ZnMnS2 in R3m, no. 160 by r2SCAN (remark: not the ground state) => orientationally averaged effective hole mass (harmonic average) 0.479 m₀, largest atomic spin magnetic moment 4.285 μB
yttrium tantalate in P21, no. 4 by LDA (remark: doubtful: it includes the strain energy of another functional's geometry) => ΔEf -3.63 eV per atom [measured: YTaO4 (M' monoclinic, P2/c): formation enthalpy -2067 kJ/mol (powder, 298 K, oxide melt solution calorimetry with literature oxide enthalpies)]
niobium phosphide in F-43m, no. 216 by r2SCAN => average DOS within approximately ±0.2 eV of the Fermi level 1.085 states/eV per atom, average Fermi velocity 3.102 10⁵ m/s
Mn3RhN in Pm-3m, no. 221, at 6 GPa by PET-OMat-S (machine-learned potential) => lowest optical phonon frequency at Γ (imaginary shown as negative) 107.1 cm⁻¹
Sc2InN3 in P-3m1 by MACE-MPA-0 (machine-learned potential) => G_VRH 107.8 GPa, Young's modulus E in the Hill approximation 268.4 GPa, single-crystal elastic constant C11 375.2 GPa, single-crystal elastic constant C12 116.7 GPa, single-crystal elastic constant C13 82.89 GPa, single-crystal elastic constant C33 282.3 GPa
Sc3Ga2N5 in C2/m, -2.25% biaxial strain in the (001) plane by PBEsol => maximum first-shell bond length around gallium 2.265 Å, lattice strain Δd/d0 of the (001) planes 1.769 %
double perovskite BYNO by PBE => mean atomic volume 15.5 Å^3/atom [measured: volume 14.99 Å³/atom (diffraction)]
CdHg2Te3 in C2, -1.5% uniaxial strain along [100] by PBE => lattice parameter a 7.785 Å, b-axis length 5.003 Å, c-axis length 10.60 Å, calculated density 7.240 g/cm3, mean nearest-neighbor separation 2.737 Å, shortest Te–X distance (X in the first shell) 2.714 Å
willemite-II silicon nitride by PBEsol => mean atomic volume 9.6 Å^3/atom [measured: Si3N4 (P63/m): volume 10.39 Å³/atom (150 K, diffraction)]
ordered Si0.5Ge0.5 in P-6m2, no. 187, biaxial ε∥ = +2.4%, (10-10) plane by PBE => c-axis length 13.37 Å, calculated density 3.653 g/cm3, mean nearest-neighbor separation 2.437 Å, shortest Si–X distance (X in the first shell) 2.410 Å, maximum first-shell bond length around silicon 2.489 Å, lattice strain Δd/d0 of the (10-10) planes -1.127 %
L12 ScIr3 in Pm-3m by r2SCAN (remark: doubtful) => average Fermi velocity 4.189 10⁵ m/s
ReMoO6 in P6/mmm, +1% biaxial strain in the (10-10) plane by PBEsol => calculated Eg 0.00 eV
ordered TiSe0.75Te1.25 in Pm, no. 6 by rev-vdW-DF2 => average DOS within approximately ±0.4 eV of the Fermi level 0.439 states/eV per atom
InGa2N3 in P3m1, no. 156, sheared by +4.5% between the [11-20] and [0001] axes by PBEsol => mean nearest-neighbor separation 1.981 Å, shortest N–X distance (X in the first shell) 1.923 Å, maximum first-shell bond length around nitrogen 2.175 Å
zinc germanium nitride in R-3m, no. 166, biaxial ε∥ = +0.5%, (10-10) plane by PBEsol => lowest optical phonon frequency at Γ (imaginary shown as negative) 77.43 cm⁻¹
Zn6WO8 in Fm-3m by PBE+U (remark: doubtful) => lowest optical phonon frequency at Γ (imaginary shown as negative) 41.00 cm⁻¹
Co3Pt3Cu2 in R3m, no. 160 by PBE => mean atomic volume 13.3 Å^3/atom
KMgAs in P63mc, no. 186 by PBEsol => single-crystal elastic constant C33 37.33 GPa, single-crystal elastic constant C44 2.51 GPa, ν_VRH 0.331
Nb3Al5 in Pmmm, +0.75% biaxial strain in the (001) plane by PBEsol => maximum first-shell bond length around aluminum 3.015 Å, lattice strain Δd/d0 of the (001) planes -0.737 %
La3YO6 in Pm, no. 6 by LDA => calculated Eg 3.72 eV
arsenic, ultrathin sheet by vdW-DF-cx => average in-plane Young's modulus of the sheet 38.88 N/m
high-temperature clinoenstatite (magnesium metasilicate), under uniaxial strain of +1% in the [001] direction by PBE => lattice parameter a 10.23 Å, b-axis length 8.828 Å, c-axis length 5.439 Å, calculated density 2.951 g/cm3, mean nearest-neighbor separation 1.719 Å, shortest Si–X distance (X in the first shell) 1.616 Å [measured: unstrained MgSiO3 (enstatite, Pbca): density 3.25 g/cm³ (natural gem material, typical value)]
Na3TaNb2O9 in Amm2, no. 38 by PBEsol (remark: doubtful) => orientationally averaged effective hole mass (harmonic average) 1.639 m₀
TiSi2O6 in C2, no. 5, biaxial ε∥ = +1.6%, (001) plane by PET-MAD-S 1.6+D3(BJ) (machine-learned potential) => mean atomic volume 14.3 Å^3/atom
ordered Sn0.2Si0.8C in I-4m2, no. 119, at 10 GPa by PBEsol => lowest optical phonon frequency at Γ (imaginary shown as negative) 138.1 cm⁻¹
MoPtS4 in P2/m, no. 10 by rev-vdW-DF2 => mean atomic volume 18.6 Å^3/atom
ordered MgS0.25Se0.5Te0.25 in P3m1, no. 156 by PET-MAD-S 1.6 (machine-learned potential) => ΔEf -1.40 eV per atom
InVP2Br2 in P-6m2 by PET-OMat-S (machine-learned potential) (remark: doubtful: it includes the strain energy of another functional's geometry) => ΔEf -0.36 eV per atom
K8LiAlP4 in C2/m, no. 12 by SevenNet-l3i5 (machine-learned potential) => mean atomic volume 37.1 Å^3/atom
Zn4S3Se in Pm, +1.5% uniaxial strain along [001], other dimensions held by Stillinger-Weber (force field) => energy relative to the unstrained structure 1.813 meV atom⁻¹, σ (uniaxial, tension positive) 1.890 GPa
GeHf2N4 in Pm by LAK (remark: doubtful) => orientationally averaged effective hole mass (harmonic average) 2.326 m₀
Sc2PBr in P4/mmm by PBE => average DOS within approximately ±0.2 eV of the Fermi level 1.202 states/eV per atom, average Fermi velocity 2.625 10⁵ m/s